Calculated properties

- TiGeO4 (space group P-421m): DFT-PBE (remark: without LO-TO splitting) top zone-centre optical mode 773 cm⁻¹
- In2GaAlO6 (space group P-6m2): GW (G0W0 from PBE) calculated electronic band gap 3.44 eV
- Ba4HfV3O12 (space group #65): DFT-r2SCAN net magnetic moment μ 0.15 Bohr magnetons per atom
- Sr2TiRuO6 (space group #123): PET-OMat-S (machine-learned potential) atomic volume 12.3 Å³ per atom
- titanium orthosilicate (space group #3): DFT-PBEsol unit-cell parameter a 5.817 angstrom, cell parameter along the b axis 5.332 angstrom, lattice parameter c 9.231 angstrom, D_calc 2.435 g/cc, mean nearest-neighbour (NN) spacing 1.674 angstrom, lattice angle β of the conventional cell 90.14 deg
- TaNbC2 (space group P-6m2), +1.5% shear strain between [11-20] and [1-100]: DFT-PBEsol mean nearest-neighbour (NN) spacing 2.250 angstrom, shortest bond length from C to its first coordination sphere 2.248 angstrom, maximum first-shell C–neighbour separation r_max 2.265 angstrom
- hexagonal Ta5Si3 (space group P63/mcm), +2% biaxial strain in the (0001) plane: PET-OMAD-S (machine-learned potential) E(ε) − E(0) 16.51 meV/atom, mean in-plane stress σ∥ (positive = tensile) 8.124 GPa
- PbSiGe2 (space group P3m1): DFT-PBE atomic volume 27.1 Å³ per atom
- Ta2V3CN4 (space group Amm2): DFT-PBEsol average DOS within approximately ±0.2 eV of the Fermi level 0.402 states/eV per atom
- La4Mn3FeSi4 (space group #25), +3% equibiaxial strain in (001): DFT-PBEsol maximum first-shell La–neighbour separation r_max 3.278 angstrom, strain perpendicular to the (001) plane -4.717 %
- InGaTe2 (space group I222), +1% biaxial strain in the (010) plane: DFT-PBE maximum first-shell Ga–neighbour separation r_max 3.690 angstrom, strain perpendicular to the (010) plane -0.830 %
- K2TlGaBr6 (space group #225): PET-OMat-S (machine-learned potential) atomic volume 36.9 Å³ per atom
- ThAu (space group Cmcm): MACE-MPA-0 (machine-learned potential) arithmetic mean of the Voigt and Reuss shear moduli 15.22 GPa, isotropic Young's modulus in the Voigt–Reuss–Hill (VRH) scheme 43.14 GPa, Poisson's ratio (Voigt–Reuss–Hill average) 0.417, speed of sound (longitudinal, polycrystalline) 2.816 km s⁻¹, transverse sound velocity vt of the polycrystalline aggregate 1.063 km s⁻¹, Debye temperature (elastic) 120.5 K
- LiFeN (space group #186), +0.75% [0001] uniaxial strain: DFT-PBEsol E(ε) − E(0) 0.105 meV/atom, uniaxial tensile stress (negative in compression) 0.701 GPa
- BaCaCr2O6 (space group #123), collinear AFM, moments changing sign from one (001) plane to the next: DFT-PBE average DOS within approximately ±0.2 eV of the Fermi level 0.556 states/eV per atom, max. atomic spin moment ms 1.641 μ_B
- HfSSe, sheet, +2% biaxial strain in its plane: DFT-r2SCAN E(ε) − E(0) 8.991 meV/atom, mean in-plane stress (σxx + σyy)/2 (negative in compression) 1.814 N/m
- Ti4WN5 (space group #71): DFT-PBEsol atomic volume 9.4 Å³ per atom
- Sb2OSe2 (space group #129): DFT (LDA) E_form -0.54 eV per atom
- wurtzite aluminum antimonide (space group #186), -4.5% equibiaxial strain in (0001): PET-OMAD-S (machine-learned potential) E(ε) − E(0) 43.22 meV/atom, mean in-plane stress σ∥ (positive = tensile) -5.616 GPa
- AlNbO4 (space group I41/a): DFT-r2SCAN calculated direct gap Eg,dir 3.478 eV
- 3R-MoS2 (space group R3m), +1.5% biaxial strain in the (0001) plane: SevenNet-l3i5+D3(BJ) (machine-learned potential) atomic volume 17.7 Å³ per atom; vs measured: unstrained MoS2 (R3m): volume = 17.73 Å³/atom (diffraction)
- ordered Ga0.5Al0.5P (space group #156): DFT-PBEsol Debye temperature (elastic) 465.6 K
- B2 TiZn, orthorhombic Pmma input geometry: PW91 E_form -0.19 eV per atom
- Sr2TiSnO6 (space group #123): DFT-PBE D_calc 5.572 g/cc, mean nearest-neighbour (NN) spacing 2.143 angstrom, unit-cell parameter a 4.033 angstrom, lattice parameter c 8.022 angstrom, mean bond length between the Ti site and its 6 nearest neighbours 1.987 angstrom
- L1₀-ordered AgAu, +2% axial strain along [100] at fixed cross-section: DFT-r2SCAN mean nearest-neighbour (NN) spacing 2.885 angstrom, shortest bond length from Ag to its first coordination sphere 2.885 angstrom, maximum first-shell Ag–neighbour separation r_max 2.943 angstrom
- GeNBr, sheet: DFT-r2SCAN calculated electronic band gap 1.87 eV
- CdZnGeO4 (space group Pmma): DFT-PBE E_form -1.34 eV per atom
- PZT 50/50 (space group #25), +1.2% equibiaxial strain in (001): DFT-PBE maximum first-shell Pb–neighbour separation r_max 2.961 angstrom, strain perpendicular to the (001) plane -2.776 %
- Co3InN (space group Pm-3m): rSCAN (remark: doubtful: it includes the strain energy of another functional's geometry) E_form -0.02 eV per atom
- spinel cadmium chromium sulfide, +1% equibiaxial strain in (001), other strain components zero: DFT-r2SCAN net magnetic moment μ 0.86 Bohr magnetons per atom; vs measured: unstrained CdCr2S4 (spinel, Fd-3m): saturation moment per atom = 0.843 μB
- ordered Ga0.75Al0.25N (space group #6), +1% equibiaxial strain in (001): DFT-PBEsol unit-cell parameter a 5.193 angstrom, cell parameter along the b axis 3.196 angstrom, lattice parameter c 5.442 angstrom, D_calc 5.371 g/cc, mean nearest-neighbour (NN) spacing 1.925 angstrom, shortest bond length from Ga to its first coordination sphere 1.940 angstrom
- Ba3ZrTi2O9 (space group #35), -0.8% equibiaxial strain in (100): rigid-ion Morse (force field) (remark: doubtful) atomic volume 13.3 Å³ per atom